21R-SiC by r²SCAN -> calculated smallest direct gap 3.385 eV; vs lab value: SiC (cubic, F-43m): smallest direct gap 6.0 eV (300 K)
GaAlN2 in P3m1, -0.8% biaxial strain in the (11-20) plane by GGA-PBE -> volume 11.1 Å³/atom
LiMn2O3 in C2/c, +2% biaxial strain in the (100) plane by GGA-PBEsol (remark: not the ground state) -> volume 9.4 Å³/atom
ZrMoN2 in #187 by GGA-PBE -> density of states within about 0.2 eV of the Fermi level 0.415 states/eV per atom, mean Fermi velocity 4.403 10⁵ m/s
C54 RuAl2, under uniaxial strain of +2% in the [100] direction by r2SCAN0 -> calculated smallest direct gap 2.508 eV
Ag3Cu3Sn2 in #6, (001) in-plane biaxial strain of +0.8% by r²SCAN -> longest distance from Cu to its first shell of neighbours 3.383 Å, strain normal to the (001) plane -1.283 %
Y2InAl2N5 in #160 by GGA-PBE (remark: doubtful: it includes the strain energy of another functional's geometry) -> energy of formation -1.07 eV/atom
CoPt2RuSi4 in #6, at 3 gigapascals by r²SCAN -> longest distance from Si to its first shell of neighbours 2.854 Å, change in volume -1.417 %
In2GeSiO7 in #8, (001) in-plane biaxial strain of -1% by GGA-PBEsol -> calculated band gap 2.46 eV
BaSrPdO3 in #44, at 3 gigapascals by HSE06@PBE -> calculated smallest direct gap 2.462 eV
Cd2ZnO3 in Imm2 by GGA-PBEsol (remark: doubtful: it includes the strain energy of another functional's geometry) -> energy of formation -1.22 eV/atom
HfTi2Ta3N6 in #25, under uniaxial strain of +0.75% in the [001] direction by CHGNet 0.3.0 (machine-learned potential) -> volume 10.6 Å³/atom
MnO2 in #225 by GGA-PBE -> density of states within about 0.2 eV of the Fermi level 0.319 states/eV per atom, mean Fermi velocity 3.331 10⁵ m/s, spin polarisation near the Fermi level 99.22 %, largest spin moment on one atom 2.961 μB, energy relative to the Fd-3m structure 405.0 meV/atom; vs lab value: MnO2 (P42/mnm): ordered moment 2.34 μB (for Mn)
BiSbSeTe2 in #160, (0001) in-plane biaxial strain of +0.75% by PBE+D3(BJ) -> energy relative to the unstrained cell 0.695 meV/atom, mean in-plane stress, positive in tension 0.512 GPa
ordered CdSe0.75Te0.25 in #156, (0001) in-plane biaxial strain of -2.4% by HSE -> calculated smallest direct gap 0.767 eV
Zr2NO in #166, at 10 gigapascals by GGA-PBEsol -> change in volume -3.901 %